Calculated properties

- Mn6SmGe6 in P6/mmm: r²SCAN density ρ 7.92 g/cm^3, energy relative to the most stable decomposition products 65 meV/atom, Fermi-level density of states 0.29 per eV per atom
- BeCaO2 in P212121: r²SCAN formation energy -2.94 eV atom⁻¹
- wurtz-stannite CdLi2GeS4: HSE06+D3 calculated direct gap Eg^dir 3.63 eV, calculated Eg^SOC 3.61 eV, density ρ 3.36 g/cm^3, energy relative to the most stable decomposition products -13 meV/atom; vs experimental value: band gap = 3.1 eV (powder, diffuse reflectance), band gap = 3.15 eV
- RhSnS in P21/c: r²SCAN+rVV10 formation energy -0.64 eV atom⁻¹
- MgGaH5 in Pnma: r²SCAN elastic shear modulus 14 GPa, Young's modulus E 33 GPa
- Ni4Ca3As4 in Immm: r²SCAN magnetic moment per atom 0.00 μB per atom
- Al2NiY(170) surface in Cmcm, no spin: r²SCAN E_surf 1.55 J/m^2
- hexagonal Ga2S3: r²SCAN electronic contribution to the dielectric constant from r2SCAN 5.46; vs experimental value: Ga2S3 (γ, F-43m): electronic permittivity = 5.8 (298 K, infrared reflectivity)